Calculated properties

Task: estimate the rVV10 result for CuI [Cmme].
Answer: volume 30.8 Å³ per atom
In the lab, CuI (F-43m) shows a volume of 27.74 Å³/atom (diffraction).

Q: What does r²SCAN give for Sn2Ge3C [P3m1] (+1.2% biaxial strain in the (10-10) plane)?
A: The volume is 22.8 Å³ per atom.

Task: estimate the r²SCAN result for BaMgPH [P63mc] (-3% biaxial strain in the (0001) plane).
Answer: volume 22.2 Å³ per atom

Task: estimate the HSE result for AlVO4 [F-43m] (-1% biaxial strain in the (001) plane).
Answer: volume 20.6 Å³ per atom

Q: What does HSE give for MgTi4AlC2 [P-6m2]?
A: The volume is 14.5 Å³ per atom.

Q: What does r2SCAN+rVV10 give for GeSe [Cmcm]?
A: The volume is 26.2 Å³ per atom.
Experiment gives GeSe (Pnma) a volume of 22.91 Å³/atom (diffraction).

Task: estimate the SevenNet-l3i5 (machine-learned potential) result for In5N2PAs2 [Cm].
Answer: volume 22.5 Å³ per atom

Task: estimate the rVV10 result for Ti3S2Se4 [P-3m1].
Answer: volume 21.6 Å³ per atom

Q: What does vdW-DF-cx give for LiSrZnF6 [P312]?
A: The volume is 13.6 Å³ per atom.

Task: estimate the PET-OMat-S (machine-learned potential) result for BaAuMg2Si [I4mm].
Answer: volume 24.9 Å³ per atom

Task: estimate the GGA-PBEsol result for InAl3Ga2N6 [Cm].
Answer: volume 11.5 Å³ per atom

Q: What does WC give for Li2TlAsI6 [R-3] (+2% uniaxial strain along [0001])?
A: The volume is 36.6 Å³ per atom.

Q: What does GGA-PBEsol give for PbZrO3 [P21/m] (at 8 GPa)?
A: The volume is 12.8 Å³ per atom.
Experiment gives PbZrO3 (Pbam) at ambient pressure a volume of 14.27 Å³/atom (100 K, diffraction).

Q: What does HSE give for PtCd2 [Fm-3m]?
A: The volume is 21.9 Å³ per atom.

Task: estimate the GGA-PBEsol result for HfV2O4 [I41/amd].
Answer: volume 10.0 Å³ per atom

Task: estimate the r²SCAN result for Li3TlI4 [Cmmm].
Answer: volume 32.0 Å³ per atom

Q: What does HSE give for CdRhPdZn [F-43m]?
A: The volume is 15.2 Å³ per atom.

Q: What does GFN1-xTB (tight binding) give for 2H-NbS2 [P63/mmc] (remark: doubtful: it relaxed to a cell whose proportions differ from the given one's by over 8%)?
A: The volume is 15.6 Å³ per atom.

Task: estimate the MS-B86bl result for BaPbHf2O6 [Imm2].
Answer: volume 14.6 Å³ per atom

Task: estimate the GGA-PBEsol result for Ti2NiAl3 [P3m1].
Answer: volume 15.1 Å³ per atom

Q: What does r²SCAN give for Ba2ScAuO6 [Fm-3m]?
A: The volume is 13.7 Å³ per atom.

Task: estimate the r²SCAN result for ordered GaAs0.5Sb0.5 [R-3m].
Answer: volume 21.2 Å³ per atom

Task: estimate the optB88-vdW result for YAuIn5 [P4/mmm].
Answer: volume 25.1 Å³ per atom

Task: estimate the HSE result for LaRu2Cu2C [P4/mmm].
Answer: volume 15.2 Å³ per atom